Simulation summary

Within WC, a sheet of Zr2S3Se (on the lattice of Sn2S3Se) is found to have a computed smallest direct gap of 0.886 eV.

Ag1 F2 Li1 [Cm, No. 8] was studied in GGA-PBEsol, where its formation energy equals -1.89 eV/atom.

Within GGA-PBEsol, Ge3Si2C [Cm] (+3% shear strain between [001] and [010]) is found to have a shear stress of 1.235 GPa.

O7 Pb3 Zr2 [I4/mmm, No. 139] was studied in GGA-PBE, where its hole mass (harmonic mean over directions) equals 0.537 m_e.

Within r2SCAN meta-GGA, Al3 O6 Sc1 [R3, No. 146] (cell parameters taken from ScGa3O6) is found to have a computed smallest direct gap of 5.124 eV.

Within GGA-PBEsol, Ag1 Bi1 F4 [Cmmm, No. 65] (remark: doubtful) is found to have a hole mass (harmonic mean over directions) of 3.567 m_e.

Sn1 Sr1 Te3 [P63/mmc, No. 194] was studied in PBE+D3(BJ) (remark: without LO-TO splitting), where its highest zone-center phonon frequency equals 176 cm-1.

Fe1 Pd1 [P3m1, No. 156] was studied in PET-OMat-S (machine-learned potential), where its formation energy equals 0.01 eV/atom.

Within LAK, In4GaP5 [Imm2] (-3.6% uniaxial strain along [001]) is found to have a mean electron effective mass of 0.13 m_e.

Within GGA-PBEsol, Pb5SnS4Se2 [P1] (-0.5% biaxial strain in the (001) plane) is found to have an energy relative to the unstrained cell of 0.623 meV/atom and a mean in-plane stress, positive in tension of -0.757 GPa.

Fe1 Mn5 Sn2 [Amm2, No. 38] (pressure: 15 GPa) was studied in GGA-PBE, where its largest spin moment on one atom equals 1.589 μB.

Within GGA-PBE, Hf1 Se8 Zr3 [Cmmm, No. 65] (remark: doubtful: it includes the strain energy of another functional's geometry) is found to have a formation energy of -1.00 eV/atom.

A two-dimensional (2D) nanosheet of Ge1 S1 was studied in r2SCAN meta-GGA (remark: doubtful: it relaxed to a cell whose proportions differ from the given one's by over 8%), where its mean electron effective mass equals 0.59 m_e.

WCrGe2Si2 [Amm2] (+2% biaxial strain in the (100) plane, other dimensions held) was studied in DFT-LDA, where its energy relative to the unstrained cell equals 16.40 meV/atom and its mean in-plane stress, positive in tension equals 9.387 GPa.

Within PBE+U, Ba3 Ga1 Ni1 O6 [R-3c, No. 167] is found to have a largest spin moment on one atom of 1.490 μB.

Within PBE+D3(BJ), Mo1 S4 Sn1 [Cm, No. 8] (-4.5% equibiaxial strain in (100)) is found to have a volume of 18.8 Å³/atom.

Within PET-MAD-S 1.6 (machine-learned potential), ZnLa4HgSe8 [I-4] is found to have a volume of 32.2 Å³/atom.

Ge1 Si1 Sn2 [Pmm2, No. 25] (+1% uniaxial strain parallel to [001]) was studied in MACE-MPA-0 (machine-learned potential), where its volume equals 28.1 Å³/atom.

Co2 Fe1 Si1 [Fm-3m, No. 225] (-1% equibiaxial strain in (001)) was studied in MACE-MPA-0 (machine-learned potential), where its energy relative to the unstrained cell equals 0.972 meV/atom and its mean in-plane stress, positive in tension equals -1.317 GPa.

Within PET-OMAD-S (machine-learned potential), Al2 As1 B1 Sb2 [P3m1, No. 156] is found to have a formation energy of 0.06 eV/atom.

Ge1 O8 Si3 [C2, No. 5] (sheared by +2.25% between the [010] and [001] axes) was studied in PBE+SOC, where its computed smallest direct gap equals 4.814 eV.

Ga5 In1 P6 [P3m1, No. 156] was studied in r2SCAN meta-GGA, where its volume equals 21.1 Å³/atom.

Within optB88-vdW, Ge2 Hf1 Ti1 [Pmma, No. 51] is found to have a density of states within about 0.2 eV of the Fermi level of 0.450 states/eV per atom.

Within GGA-PBEsol, β-brass (CuZn) [Pm-3m, No. 221] is found to have a density of 8.649 g/cm³, a mean distance to the nearest neighbour of 2.524 Å, a lattice constant a of 2.914 Å and a mean distance from the Cu site to its 8 nearest neighbours of 2.524 Å. In experiments on CuZn (Pm-3m), the density is 8.32 g/cm³ (zhanghengite, calculated from X-ray cell) and a = 2.94 Å (β-brass, CsCl type, 298 K).

Within PET-MAD-S 1.6 (machine-learned potential), Ge1 Pb2 Sn1 [P3m1, No. 156] is found to have a bulk modulus of 40 GPa.

wurtzite CdTe [P63mc] was studied in GGA-PBE (remark: without LO-TO splitting), where its highest zone-center phonon frequency equals 135 cm-1. Measurements on CdTe (F-43m) find a highest zone-centre phonon of 141 cm⁻¹ (Raman scattering).

TaNbNi6 [Pmm2] was studied in WC (remark: doubtful: it includes the strain energy of another functional's geometry), where its formation energy equals -0.35 eV/atom.

C5 Ge1 Si4 [I-4m2, No. 119] (+1.2% uniaxial strain parallel to [110]) was studied in r2SCAN+D3(BJ), where its volume equals 10.6 Å³/atom.

Within PET-OMAD-S (machine-learned potential), Hf1 Si2 Ti1 [Pmn21, No. 31] is found to have a volume of 15.6 Å³/atom.

Ge1 O5 W1 [I4mm, No. 107] (pressure: 4.5 GPa) was studied in LAK, where its computed smallest direct gap equals 2.950 eV.

Within PET-OMat-S (machine-learned potential), Au1 Cd1 Sb1 [F-43m, No. 216] (under uniaxial strain of +2.4% in the [001] direction, other dimensions fixed) is found to have an energy relative to the unstrained cell of 2.495 meV/atom and a uniaxial stress, positive in tension of 1.257 GPa.

Within GGA-PBEsol, As1 I4 Tl1 [Cmmm, No. 65] (cell parameters taken from TlSbI4) is found to have a lowest optical phonon at the zone centre (negative if imaginary) of -59.73 cm⁻¹.